hexagonal diamond Si (P63/mmc), +0.5% uniaxial strain along [0001]; HSE12; atomic volume 20.0 Å^3/atom; vs lab value: unstrained Si (Fd-3m): volume = 20.02 Å³/atom (300 K, diffraction)
KNaCdSnS₄ (No. 82); r²SCAN+D3(BJ)-ATM; directional harmonic mean hole mass ⟨1/mh*⟩⁻¹ 0.934 mₑ; highest zone-center phonon frequency of the computed cell 361.3 cm⁻¹